When B1 AlN(110) surface (film 15.7 angstroms in thickness) is calculated with PBEsol, the electron affinity is 3.36 eV. When AlN (wurtzite, P63mc) is measured, the electron affinity is 1.9 eV (298 K).
When the (010) surface of Be3ZnSTeSe2 (Cm) (15.2 Å film) is calculated with PBEsol, the electron affinity is 4.11 eV.
When ordered MgSe$_{0.25}$Te$_{0.75}$ (P3m1) (biaxially strained by -1% in the ordered crystal's own (0001) plane) is calculated with HSE03, the computed widest gap near the Fermi level is 2.712 eV and the computed gap between filled and empty levels is 2.712 eV.
When hexagonal ZnS is calculated with PBE, the energy of formation is -0.80 eV/atom. As measured, ZnS (sphalerite, F-43m) has a formation enthalpy of -208.2 kJ/mol, or -1.0787 eV/atom (298 K).
When a 2D sheet of ordered In$_{0.5}$Ga$_{0.5}$S (R3m) (3 monolayers) is calculated with HSE06@PBE (remark: doubtful), the ionization energy is 6.75 eV.
When SnGeSi$_2$O$_8$ (Pmmm) is calculated with PBEsol, the mean electronic relative permittivity is 3.991 and the long-wavelength refractive index (mean over directions) is 1.998.
We ran r2SCAN on the neutral Al self-interstitial in Al$_3$PAs$_2$ (I$\bar{4}$m2) (pure-element reservoirs, 30-atom supercell) and found that its defect formation energy is 4.34 eV.
We ran PBEsol on TiSiO4 (P321) and found that its lattice constant a is 5.323 Å, its lattice constant c is 9.283 Å, its density is 2.041 g/cm³, its mean distance to the nearest neighbour is 1.701 Å and its mean distance from Ti to its 4 nearest neighbours is 1.805 Å.
We ran PBE on a (10$\bar{1}$0) slab of TaN (thickness: approx. 8 Å) and found that its lattice constant a is 2.922 Å, its lattice constant b is 5.223 Å, its mean distance to the nearest neighbour is 2.094 Å and its height between the outermost atoms is 5.643 Å.
When a (111) slab of Mo (approx. thickness 8 Å, W instead of the outermost Mo) is calculated with AM05, the computed band gap is 0.00 eV.
When a neutral Sb vacancy defect (site 1 of 4) in a sheet of Bi$_2$Sb$_4$Te$_9$ (30-atom simulation cell) is calculated with PBE+D3(BJ) (remark: doubtful: the moment doesn't fit the electron count, so bands are partly filled on this k-mesh), the net spin moment of the cell is 0.512 μB and the largest spin moment on one atom is 0.144 μB.
We ran SevenNet-l3i5 (machine-learned potential) on Ti$_3$MoN$_2$ (Imm2) and found that its volume is 12.4 Å³/atom.
We ran HSE06@PBE on scheelite-type BaWO$_4$(001) surface (film 9.7 angstroms in thickness) and found that its ionization energy is 8.16 eV.
We ran PBE on Bi replacing W in ordered W$_{0.25}$Mo$_{0.75}$N (P$\bar{3}$m1) (substitution level 1/4) (remark: doubtful) and found that its substitution energy is 5.07 eV.
We ran PET-MAD-S 1.6 (machine-learned potential) on S substituting for N (next to 1 Nb and 5 Zr) in Zr3NbN4 (Cmmm) (1 in 16) and found that its substitution energy is 1.99 eV.
When a 2D sheet of NbWS$_4$ (Pmma) (2 monolayers) is calculated with optB88-vdW, the work function is 6.19 eV.
We ran PBE+D3(BJ) on MgZnCd3O5 (Cm) (remark: doubtful: it includes the strain energy of another functional's geometry) and found that its energy of mixing from MgZn4O5 and MgCd4O5 in the Cm structure is 7.562 meV/atom.
We ran PBEsol on the (010) surface of NiSi (Pmmn) (11.5 Å film) and found that its surface energy is 1.93 J/m2.
We ran PBE on a neutral W vacancy defect (site 3 of 3) in ordered W$_{0.75}$Mo$_{0.25}$N (P3m1) (pure-element reservoirs, 32-atom supercell) and found that its defect formation energy is 1.45 eV.
When HfNbN$_2$ (P4/mmm) is calculated with RPBE (remark: doubtful: the cell and its end members may not have kept one structure), the energy of mixing from HfN and NbN in the Fm-3m structure is -7.941 meV/atom.
We ran PBE+D3(BJ) on a 2D sheet of MoReS$_4$ (C2/m) (2 monolayers) and found that its cleavage energy is 0.60 J/m2.
We ran SevenNet-l3i5 (machine-learned potential) on Ag and found that its volume is 18.1 Å³/atom. In experiments on it, the volume is 17.06 Å³/atom (diffraction).
We ran PBEsol on a neutral Si vacancy defect (site 5 of 5) in CSi$_7$ (Amm2) (32-atom simulation cell) and found that its density of states within about 0.4 eV of the Fermi level is 0.196 states/eV per atom.
We ran PBEsol on LaNi2Si (R-3m) and found that its density of states within about 0.2 eV of the Fermi level is 0.707 states/eV per atom and its mean Fermi velocity is 4.257 10⁵ m/s.
We ran PBE on LaAlO$_3$ (I4/mcm) and found that its computed band gap is 3.57 eV. Measurements on LaAlO3 (perovskite) find a band gap of 5.6 eV (d-state bandgap).
We ran HSE06 on chalcopyrite CuInS$_2$(110) surface (I$\bar{4}$2d) (film 3.9 angstroms in thickness) and found that its ionization energy is 6.07 eV. In experiments on CuInS2 (I-42d), the ionisation energy is 5.05 eV.
We ran SevenNet-l3i5 (machine-learned potential) on a neutral O vacancy defect (next to 1 As) in Li$_6$SbAsO$_8$ (P2) (pure-element reservoirs, 32-atom supercell) and found that its defect formation energy is 3.17 eV.
We ran PBE+D3(BJ) on a sheet of delta-GaSe (P63mc) (4 layers) and found that its computed smallest direct gap is 1.148 eV. Experiment gives GaSe (P63mc) a band gap of 3.0 eV (film, 2 layers, 77 K, scanning tunnelling spectroscopy).
We ran PBEsol on Ga$_4$AlB$_3$N$_4$As$_4$ (P3m1) and found that its energy of formation is -0.23 eV/atom.
We ran optB88-vdW on Hf$_5$C$_2$N$_3$ (R$\bar{3}$m) and found that its density of states within about 0.4 eV of the Fermi level is 0.236 states/eV per atom.
We ran PBEsol on Sc$_2$GaN$_3$ (Cmc2$_1$) and found that its computed band gap is 0.92 eV.
When ordered Sc$_{0.6}$In$_{0.4}$N (I4/mmm) is calculated with SevenNet-l3i5 (machine-learned potential), the energy of formation is -1.05 eV/atom.